## ordered Ga0.5Al0.5As (Cm, no. 8)
r2SCAN results
calculated max. energy gap near E_F: 1.651 eV
calculated energy separation between the highest filled and lowest empty states: 1.651 eV

## ordered MoS0.5Te1.5 (P3m1, no. 156)
HSE06@PBE results
calculated max. energy gap near E_F: 0.730 eV
calculated energy separation between the highest filled and lowest empty states: 0.730 eV

## Ta2O5 (Pmmn, no. 59)
AM05 results
calculated max. energy gap near E_F: 2.152 eV
calculated energy separation between the highest filled and lowest empty states: 2.152 eV
measured: Ta2O5 (phase not stated): band gap 4.0 eV

## wurtzite CdS (P63mc, no. 186), neutral S_i defect, simulation box of 36 atoms
HSE06 results
calculated max. energy gap near E_F: 1.856 eV
calculated energy separation between the highest filled and lowest empty states: 1.856 eV
measured: undoped CdS (P63mc): band gap 2.42 eV (bulk)

## ordered Mg0.25Zn0.75O (P3m1, no. 156), Cu_Mg defect, 1/4 substitution
PW91 results
calculated max. energy gap near E_F: 0.763 eV
calculated energy separation between the highest filled and lowest empty states: 0.000 eV
measured: Mg0.25Zn0.75O (alloy, P63mc): band gap 3.83 eV (film, optical absorption)

## cubic SrTiO3, La_Sr defect, 14.3% La substitution
PBE results
calculated max. energy gap near E_F: 2.078 eV
calculated energy separation between the highest filled and lowest empty states: 0.000 eV
measured: undoped SrTiO3 (Pm-3m): band gap 3.2 eV (298 K)

## ZrHfS2Se2 (P-3m1, no. 164), neutral S_Se defect, simulation box of 24 atoms
r2SCAN results
calculated max. energy gap near E_F: 0.532 eV
calculated energy separation between the highest filled and lowest empty states: 0.532 eV

## Cu2AlGaS4 (I-4, no. 82), neutral Cu_Al defect, simulation box of 32 atoms
r²SCAN+rVV10 results
remark: doubtful: the moment doesn't fit the electron count, so bands are partly filled on this k-mesh
calculated max. energy gap near E_F: 1.594 eV
calculated energy separation between the highest filled and lowest empty states: 0.000 eV

## In2GaAlP4 (P1, no. 1), with -2% equibiaxial strain parallel to (001) in the ordered crystal's frame
LDA results
calculated max. energy gap near E_F: 1.088 eV
calculated energy separation between the highest filled and lowest empty states: 1.088 eV
measured: unstrained Al0.25Ga0.25In0.5P (alloy, F-43m): band gap 2.25 eV (disordered alloy, at direct-indirect crossover composition)

## W2S3Se (P3m1)
PBE results
calculated max. energy gap near E_F: 0.936 eV
calculated energy separation between the highest filled and lowest empty states: 0.936 eV

## ordered Ge1.5Si1.5N4 (Pm, no. 6), neutral V_Ge defect (site 2 of 3), simulation box of 42 atoms
WC results
calculated max. energy gap near E_F: 2.382 eV
calculated energy separation between the highest filled and lowest empty states: 0.000 eV

## NaBeAs (P63/mmc, no. 194)
PBEsol+D3 results
calculated max. energy gap near E_F: 1.322 eV
calculated energy separation between the highest filled and lowest empty states: 1.322 eV